When In3Te (R-3m) is calculated with r2SCAN+SOC, the calculated energy band gap is 0.00 eV.
We ran DFT (r2SCAN) on AlFe2Zn (100) (I-4m2) (3.6 Å film) and found that its calculated energy band gap is 0.00 eV.
When GeO8SrV2 (100) (C2/m) (8.4 Å film) is calculated with DFT (PBEsol), the calculated energy band gap is 1.12 eV.
We ran DFT (PBEsol) on CuSbYb (11-20) (P63mc) (4.5 Å film) (remark: doubtful) and found that its calculated energy band gap is 0.19 eV.
When Ga2Sr5 (001) (C2/c) (4.0 Å film) is calculated with r2SCAN+SOC, the calculated energy band gap is 0.00 eV.
When MgO2Zn (P3m1) is calculated with hybrid DFT (HSE06), the calculated energy band gap is 3.52 eV. Measurements on MgO2Zn (alloy, P63mc) find a band gap of 4.5 eV (film).
We ran HISS on Ag2GaSc4Zn (R-3m) and found that its calculated energy band gap is 0.00 eV.
We ran DFT (r2SCAN) on a (110) film of LaYRuCu (about 7 Å thick) and found that its calculated energy band gap is 0.00 eV.
When triclinic CuO4W (100) (4.6 Å film) is calculated with AM05 (remark: not the ground state), the calculated energy band gap is 0.00 eV. As measured, bulk CuO4W (triclinic, wolframite-related, P-1) has a band gap of 2.3 eV (300 K, optical absorption).
When BaP2RhRu (I-4m2) is calculated with HSEsol, the calculated energy band gap is 0.00 eV.
We ran HISS on Ba2H2Se (10-11) (P-3m1) (10.4 Å film) and found that its calculated energy band gap is 3.04 eV.
We ran DD-r2SCANH on Al2SSe2 (Imm2) and found that its calculated energy band gap is 3.89 eV.
We ran hybrid DFT (HSE06) on Ba3IrO6 (010) (C2/m) (6.0 Å film) (remark: not the ground state) and found that its calculated energy band gap is 1.99 eV.
When CuFe2Hf3 (110) (P4/mmm) (10.9 Å film) is calculated with DFT (r2SCAN), the calculated energy band gap is 0.00 eV.
We ran hybrid DFT (HSE06) on C2GeSi (P-4m2) and found that its calculated energy band gap is 2.26 eV.
We ran hybrid DFT (HSE06) on BeMgP4Pb2 (I-4) and found that its calculated energy band gap is 0.93 eV.